Rb2CoI4 (P21/m): calculated and measured properties

Volume
- calculated, PBE: 46.41 Å³/atom
- calculated, r2SCAN+U+rVV10: 42.1 Å³/atom
- calculated, r2SCAN+rVV10: 41.61 Å³/atom
- calculated, r2SCAN+U: 44.69 Å³/atom
- calculated, r2SCAN: 44.2 Å³/atom
- measured: 43.51 Å³/atom (diffraction)

Density
- calculated, r2SCAN+U+rVV10: 4.15 g/cm³
- calculated, r2SCAN: 3.96 g/cm³
- calculated, r2SCAN+rVV10: 4.2 g/cm³
- calculated, PBE: 3.77 g/cm³
- calculated, r2SCAN+U: 3.91 g/cm³
- measured: 4.02 g/cm³ (Sr2GeS4 type, single crystal, measured density)